Calculated properties

- CsBrCl2 (P63/mmc), +3% biaxial strain in the (0001) plane, other dimensions held: PBEsol calculated minimum direct band gap 2.592 eV
- Cu<sub>7</sub>S<sub>5</sub>SeTe (#160): r2SCAN ΔE<sub>f</sub> -0.2 eV per atom
- CrFCl2 (Immm), +2% biaxial strain in the (001) plane, other dimensions held: PBEsol+DMFT largest long-lived d-shell local moment in the paramagnetic state 3.018 μB, largest instantaneous d-electron local moment 3.151 μB
- Sn<sub>4</sub>CoFe (#97): optB86b-vdW ΔE<sub>f</sub> -0.1 eV per atom
- RuPdP (F-43m): PBEsol volume 14 Å³/atom
- IrK<sub>2</sub>Cl<sub>2</sub>Br<sub>4</sub> (#139): r2SCAN crystal density 4.217 g/cm3, ⟨d<sub>NN</sub>⟩ 2.668 Å, a 7.315 Å, lattice parameter c 9.726 Å, mean distance between the potassium site and the 12 closest atoms 3.587 Å
- Ni<sub>3</sub>PdMn<sub>3</sub>Fe<sub>7</sub> (#99): PBEsol (remark: doubtful) crystal density 9.089 g/cm3, ⟨d<sub>NN</sub>⟩ 2.464 Å, a 2.488 Å, lattice parameter c 24.75 Å, mean distance between the manganese site and the 12 closest atoms 2.465 Å
- Ru<sub>4</sub>W<sub>3</sub>Ta<sub>2</sub> (#164): PET-OMat-S (machine-learned potential) elastic modulus C<sub>44</sub> 61.26 GPa, Poisson's ratio (Voigt–Reuss–Hill average) 0.364, longitudinal sound velocity v<sub>l</sub> (polycrystalline) 4.678 km s⁻¹, shear sound speed (polycrystalline) 2.163 km s⁻¹, Debye temperature Θ<sub>D</sub> from the average sound velocity 288.9 K
- Cu2ZnSiS4 (Pc), -1.5% uniaxial strain along [100]: r2SCAN volume 18 Å³/atom [observed: unstrained Cu2ZnSiS4 (Pmn21): volume 18.26 Å³/atom (296 K, diffraction)]
- Pd<sub>2</sub>NbZrSi<sub>4</sub> (#6): PET-OMAD-S (machine-learned potential) Voigt–Reuss–Hill shear modulus 43.67 GPa, Young's modulus (Voigt–Reuss–Hill average) 119.6 GPa, Poisson's ratio (Voigt–Reuss–Hill average) 0.369, longitudinal sound velocity v<sub>l</sub> (polycrystalline) 5.525 km s⁻¹, shear sound speed (polycrystalline) 2.518 km s⁻¹, Debye temperature Θ<sub>D</sub> from the average sound velocity 340.0 K
- HfNb2Si2C5 (R3m): r2SCAN a 3.289 Å, lattice parameter c 41.67 Å, crystal density 6.134 g/cm3, ⟨d<sub>NN</sub>⟩ 1.975 Å, minimum first-shell coordination distance d<sub>min</sub> of C 1.843 Å, longest C bond length in the first coordination shell 2.224 Å
- Mg<sub>6</sub>GeO<sub>8</sub> (#225), (001) biaxial strain, ε = +1.6%: DD-r2SCANH calculated bandgap 7.8 eV